Calculated properties

ordered Si0.5Ge0.25Sn0.25 [P-4m2, tetragonal] (+0.75% biaxial strain in the (001) plane) was studied in HSE06, where its calculated smallest direct gap equals 0.753 eV. Within PET-MAD-S 1.6 (machine-learned potential), rocksalt CdO is found to have a longitudinal speed of sound in a polycrystal of 5.201 km/s, a transverse speed of sound in a polycrystal of 2.592 km/s and an elastic Debye temperature of 368.1 K. Measurements on it find a Debye temperature of 415 K (cubic). Within revPBE, Cs2TlMnF6 [Fm-3m, cubic] is found to have a magnetic moment of 0.40 μB/atom. ordered InP0.5As0.5 [Pmn21, orthorhombic] (+0.5% uniaxial strain along [100]) was studied in GFN1-xTB (tight binding), where its volume equals 27.3 Å³/atom. Within vdW-DF-cx, Ti2NbN3 [Immm] is found to have a density of states within about 0.2 eV of the Fermi level of 0.422 states/eV per atom. Zn4SnSiO8 [I-4] was studied in rigid-ion Morse (force field), where its volume equals 12.4 Å³/atom. Mo4S7Se [Cm] (+1.5% uniaxial strain along [010]) was studied in r²SCAN+rVV10, where its calculated band gap equals 0.82 eV. Within r2SCAN, Na6VO5 [Cmcm, orthorhombic] is found to have a magnetic moment of 0.08 μB/atom. ordered Ge0.75Si0.25O2 [P2/m, monoclinic] (-1% biaxial strain in the (100) plane) was studied in PBE, where its volume equals 9.3 Å³/atom. Within PBE, PtPd2Ni3Si3 [Amm2, orthorhombic] is found to have a volume of 12.8 Å³/atom. ScRuNi2O6 [R3, rhombohedral] was studied in PET-OMat-S (machine-learned potential) (remark: not the ground state), where its lowest optical phonon at the zone centre (negative if imaginary) equals 162.8 cm⁻¹. A freestanding sheet of As2Se3 (+1.6% biaxial strain in its plane) was studied in r2SCAN (remark: doubtful: it relaxed to a cell whose proportions differ from the given one's by over 8%), where its electron affinity equals 3.64 eV. ordered CdS0.5Se0.5 [R3m, rhombohedral] (+1% biaxial strain in the (0001) plane) was studied in PBEsol, where its energy relative to the unstrained cell equals 1.344 meV/atom and its mean in-plane stress, positive in tension equals 0.923 GPa. HfMoCo2Si2 [Pmc21, orthorhombic] was studied in SevenNet-0 (machine-learned potential), where its bulk modulus equals 223 GPa. Within r²SCAN+rVV10, ordered Sn0.125Si0.875 [I-42m, tetragonal] is found to have a transverse speed of sound in a polycrystal of 4.458 km/s and an elastic Debye temperature of 528.0 K. Co2As [P4/nmm, tetragonal] was studied in PET-OMat-S (machine-learned potential) (remark: without LO-TO splitting), where its highest zone-center phonon equals 319 cm-1. SnTe2 [Fd-3m, cubic] (-1.5% biaxial strain in the (001) plane) was studied in AM05 (remark: doubtful: it includes the strain energy of another functional's geometry), where its energy relative to the unstrained cell equals 4.574 meV/atom. Within PBE, ordered Sn0.5Ge0.5Se [Pmc21, orthorhombic] (remark: doubtful) is found to have an electron effective mass of 0.25 m_e. Within HSEsol, Sn2SSe [Pmn21] (+2% biaxial strain in the (010) plane) is found to have a calculated band gap of 1.28 eV. Within r2SCAN, face-centered cubic Ni is found to have a volume of 10.5 Å³/atom. Experiment gives Ni (Fm-3m) a volume of 10.94 Å³/atom (diffraction). LiNbNCl [P-6m2, hexagonal] was studied in r2SCAN (remark: doubtful: it includes the strain energy of another functional's geometry), where its formation energy equals -0.86 eV/atom. TaMoN [I-4m2, tetragonal] was studied in PET-OMAD-S (machine-learned potential), where its elastic constant C44 equals 115.3 GPa, its Poisson's ratio (Hill average) equals 0.281, its longitudinal speed of sound in a polycrystal equals 5.963 km/s, its transverse speed of sound in a polycrystal equals 3.293 km/s and its elastic Debye temperature equals 472.7 K. Within revPBE, CoSi [P63/mmc, hexagonal] is found to have a density of states within about 0.2 eV of the Fermi level of 0.853 states/eV per atom. Within PET-OMAD-S (machine-learned potential), KSrVO4 [Pnma, orthorhombic] (-1.5% biaxial strain in the (100) plane) is found to have a volume of 14.8 Å³/atom. In the lab, unstrained KSrVO4 (Pnma) shows a volume of 15.30 Å³/atom (diffraction).